crystal  space group  expt.  functional  bulk modulus K [GPa]
AlInSr  Pnma, No. 62  -  r2SCAN  44
ErPSe4  I41/acd, No. 142  -  r2SCAN  41
V4O9  Pnma  -  r2SCAN  119
Tl3AlF6  R-3  -  r2SCAN  40
KNa2PS4  I-42m  -  r2SCAN  25
TaTi2O6  C2/m, No. 12  -  r2SCAN+U  246
SrZn(CO3)2  R-3  -  r2SCAN  96
Zn5Ni6Y3  Immm, No. 71  -  r2SCAN  109
V2FeO6  C2/c, No. 15  -  r2SCAN+U  63
MoMgO3  Pnma, No. 62  -  r2SCAN+U  196
Ti2SiN  P63/mmc  -  r2SCAN  194
InFeF6  R-3, No. 148  -  r2SCAN+U  23
Ba2YCu4O8  Cmmm  bulk modulus 112 GPa (powder, X-ray diffraction)  r2SCAN  119
BaLi4Sb2  R-3m, No. 166  -  r2SCAN+rVV10  31
Au2Sc  I4/mmm, No. 139  -  r2SCAN  132
SnBa  Cmcm, No. 63  -  r2SCAN  30
Cr3P  I-4, No. 82  -  PBEsol  260
LaCF  C2/m  -  r2SCAN+rVV10  96
NaTl2InF6  Fm-3m  -  r2SCAN  49
Fe4Bi2O9  Pbam, No. 55  bulk modulus 74 GPa (X-ray diffraction in a diamond anvil cell)  r2SCAN+U  89
TiSnB2O6  R-3, No. 148  -  r2SCAN  121
CdSr3S4  Pmmm, No. 47  -  r2SCAN  57
KSCN  Pbcm  -  r2SCAN  19
PbZnCa  P63/mmc, No. 194  -  r2SCAN  41
BeB2C2  Pmmn, No. 59  -  r2SCAN+rVV10  204
VBi3O7  P-1, No. 2  -  r2SCAN  36
GaCu2BS4  I-4, No. 82  -  r2SCAN  101
PbSiF6  R-3m, No. 166  -  r2SCAN  74
IrRuCa2O6  P21/c, No. 14  -  r2SCAN  194
RhNiF6  R-3, No. 148  -  r2SCAN+U  45
W2C  Pbcn  -  PBEsol  358
LiBF4  P3121, No. 152  -  r2SCAN  11